First-principles data

Formula	Space group	Case	Theory	Remark	Result
BiSc$_{3}$S$_{6}$	P2$_{1}$/m, monoclinic	-	hybrid DFT (HSE06)	-	computed least direct gap 2.43 eV; computed band gap with spin-orbit coupling 2.01 eV; density 4.27 g/cm³; energy above competing phases 49 meV/atom
ScHf$_{2}$Ga$_{3}$	Imm2, orthorhombic	-	DFT (r2SCAN)	-	bulk modulus 114 GPa
Tm$_{2}$S$_{3}$	P2$_{1}$/m, monoclinic	-	DFT (r2SCAN)	4f moments left out	net moment 0.00 μB per atom
NbSi	Cmcm, orthorhombic	-	DFT (r2SCAN)	-	energy of the cheapest swap of two unlike atoms 4.29 eV
Sr2SiO4	Pnma	-	G0W0@r²SCAN	-	computed excess of the least direct gap over the band gap by G0W0, before the exciton 0.08 eV
Pb$_{4}$Sb$_{2}$Te$_{2}$S$_{5}$	R$\bar{3}$m, rhombohedral	-	hybrid DFT (HSE06)	-	computed band gap 0.63 eV
(010)-oriented GaAl$_{4}$Sb$_{5}$ surface	Imm2, orthorhombic	-	DFT (r2SCAN)	on (010), next to Al and Sb	barrier to splitting gaseous H2 in r2SCAN 0.936 eV; energy of H2's fragments side by side in r2SCAN 0.31 eV; transition-state energy for splitting H2 in r2SCAN 0.94 eV
Ga$_{4}$TiO$_{8}$	C2/m, monoclinic	pH: 1	a Pourbaix diagram (r²SCAN, with tabulated energies of ions and oxides)	-	driving force to decompose in water at pH 1 and 1.23 V 0.11 eV per atom; share of its atoms other than O and H that dissolve or leave as gas at pH 1 and 1.23 V 100 %; volume of the solids with oxygen that it turns into at pH 1 and 1.23 V, over its own 0.0
(102)-oriented In$_{4}$Sb$_{3}$Se surface	I$\bar{4}$2m, tetragonal	-	DFT (r2SCAN)	on (102), O next to In, H to Sb	barrier to splitting gaseous H2O in r2SCAN 0.37 eV; transition-state energy for splitting H2O in r2SCAN 0.37 eV
Dion–Jacobson RbCa$_{2}$Ta$_{3}$O$_{10}$	-	-	DFT (r2SCAN)	-	computed band gap 2.73 eV
MgGa$_{2}$GeN$_{4}$	I$\bar{4}$2m, tetragonal	O in an interstitial position	the study of a defect (r²SCAN, against HSE06's band edges)	-	defect's formation energy in mid-gap, under the growth that favours it 6.44 eV; interstitial's formation energy in mid-gap, from its element 1.37 eV
(111)-oriented SrRhSi$_{2}$ surface	Cmcm, orthorhombic	-	DFT (r2SCAN)	-	work function 3.70 eV
Y3WO7	Cmcm	-	r²SCAN+U	-	energy of a vacancy of O in a face 4.94 eV
(101)-oriented perovskite CaZrS$_{3}$ surface	Pnma, orthorhombic	-	DFT (r2SCAN)	-	surface energy 0.67 J/m²
InAsSe	Cmcm, orthorhombic	-	hybrid DFT (HSE06)	-	computed band gap 0.00 eV
Pb$_{2}$Zr$_{3}$S$_{8}$	C2/m, monoclinic	-	G0W0 with spin-orbit coupling	-	computed band gap 1.92 eV
WO$_{3}$	Pbcm, orthorhombic	Sn substitutional on W	r²SCAN, against HSE06's band edges	-	defect's donor level, below the conduction-band bottom 1.81 eV; defect's acceptor level, above the valence-band top 1.09 eV; defect's deepest level, from the nearer band edge 1.09 eV; peak of the defect's emission 0.98 eV; defect's classical barrier to capture 0.20 eV
(001)-oriented Sc$_{2}$TiN$_{3}$ surface	I4/mmm, tetragonal	-	RPBE	-	adsorption energy of whole NH3 in RPBE -0.29 eV
(10$\bar{1}$1)-oriented AlB2-type ThNi$_{2}$ surface	-	non-spin-polarized	DFT-PBEsol	-	work function 3.38 eV
Tl$_{3}$TaS$_{4}$	I$\bar{4}$3m, cubic	-	DFT (r2SCAN)	-	bulk modulus 24 GPa
Na4CoO3	Cc	-	r²SCAN+U	-	net moment 0.00 μB per atom
CaCdSiSe$_{4}$	Ama2, orthorhombic	-	r²SCAN+rVV10	-	density 4.63 g/cm³; energy above competing phases 16 meV/atom; cohesive energy 3.81 eV/atom
Ta$_{3}$Te$_{2}$	I4/mmm, tetragonal	-	r²SCAN+rVV10	-	shear modulus 33 GPa; Young's modulus 86 GPa
La$_{3}$Co$_{2}$Ga$_{3}$	C2/m, monoclinic	H in an interstitial position	DFT (r2SCAN)	-	binding energy of one added H atom 0.42 eV; volume that one added H atom takes up 5.5 Å³; change of the cell's net moment with one H atom added 0.75 μB